formula	space group	case	experiment	functional	remark	result
YCuZnGe<sub>2</sub>	I4mm	-	-	PET-OMat-S (machine-learned potential)	-	lowest optical phonon at the zone centre (negative if imaginary) 49.49 cm⁻¹
Mg<sub>2</sub>Al<sub>2</sub>Se<sub>5</sub>	P-3m1	under an applied pressure of 1 GPa	-	GLLB-SC	-	calculated smallest direct gap 2.981 eV
Sc<sub>2</sub>TiN<sub>3</sub>	P-3m1	-	-	LDA	-	density of states within about 0.2 eV of the Fermi level 0.232 states/eV per atom
InGaAlSb<sub>3</sub>	Cm	-	-	HSE06	doubtful: the k-mesh, or the interpolation on it, may be too coarse	calculated band gap 1.03 eV
In<sub>6</sub>Al<sub>2</sub>O	Fm-3m	-	-	r2SCAN	-	density of states within about 0.2 eV of the Fermi level 0.423 states/eV per atom
C<sub>7</sub>H<sub>3</sub>IN<sub>4</sub>	P2<sub>1</sub>	under an applied pressure of 1.5 GPa	-	rVV10	doubtful	hole mass (harmonic mean over directions) 1.205 m_e
Sc5PdGe4	P4/mmm	-	-	r2SCAN	-	formation energy -0.71 eV per atom
CoNi<sub>5</sub>In<sub>2</sub>	I4/mmm	-	-	HSE06	doubtful: it relaxed to a cell whose proportions differ from the given one's by over 8%	volume 13.2 Å³ per atom
Rb2CuCl3	I4/mmm	-	-	HSE06	-	mean electron effective mass 0.45 electron masses
BaSr<sub>3</sub>Au<sub>4</sub>Sn<sub>4</sub>	C2/m	-	-	SevenNet-l3i5 (machine-learned potential)	-	formation energy -0.72 eV per atom
In<sub>5</sub>SbS<sub>4</sub>Te<sub>5</sub>	P3m1	in the unit cell of Bi<sub>5</sub>SbS<sub>4</sub>Te<sub>5</sub>	-	GAM	-	density of states within about 0.4 eV of the Fermi level 0.317 states/eV per atom
C<sub>9</sub>H<sub>6</sub>AuClN<sub>3</sub>PS<sub>3</sub>	P-1	-	-	r2SCAN+D3(BJ)	doubtful	mean electron effective mass 5.02 electron masses
NiAg<sub>2</sub>Cu<sub>2</sub>Ir<sub>2</sub>	P1	P1 atomic arrangement with 46% mixed pairs	-	MACE-MPA-0 (machine-learned potential)	-	formation energy 0.25 eV per atom
Rb<sub>2</sub>AuI<sub>3</sub>Br<sub>2</sub>	P-1	-	-	r2SCAN	doubtful	hole mass (harmonic mean over directions) 0.167 m_e
B2 ruthenium aluminide	Pm-3m	-	volume 13.39 Å³/atom (diffraction)	r2SCAN	-	volume 13.3 Å³ per atom
HgInBr<sub>4</sub>	P-1	in the unit cell of HgGaBr<sub>4</sub>	-	DD-r2SCANH	-	calculated band gap 3.93 eV
In<sub>5</sub>P<sub>2</sub>As<sub>3</sub>	I-4m2	under biaxial strain of +0.8% in the (110) plane	-	HSE06	-	volume 27.5 Å³ per atom
V<sub>4</sub>Fe<sub>5</sub>Ge	P4/mmm	-	-	r2SCAN	doubtful	net magnetic moment 0.48 μB per atom
Rh<sub>2</sub>MnGa	Fm-3m	in the unit cell of Co<sub>2</sub>MnGa	-	PBEsol	-	mean distance to the nearest neighbour 2.449 Å; mean distance from the Rh site to its 8 nearest neighbours 2.449 Å
Rb2InH5	P4/mmm	-	-	r2SCAN	-	lowest optical phonon at the zone centre (negative if imaginary) 54.50 cm⁻¹
orthorhombic indium vanadate	-	-	-	HSE06	-	calculated band gap 4.83 eV
PbHg<sub>2</sub>S<sub>3</sub>	P3m1	in the unit cell of PbCd<sub>2</sub>S<sub>3</sub>	-	DD-PBE0	-	calculated smallest direct gap 0.936 eV
PuPd<sub>2</sub>Si<sub>2</sub>	I4/mmm	under biaxial strain of +0.8% in the (110) plane	-	LDA+SOC	-	net magnetic moment 0.00 μB per atom
beta-cristobalite silica	I-42d	under biaxial strain of -1.2% in the (100) plane	-	HSE06	doubtful: two programs disagree under PBEsol	hole mass (harmonic mean over directions) 2.822 m_e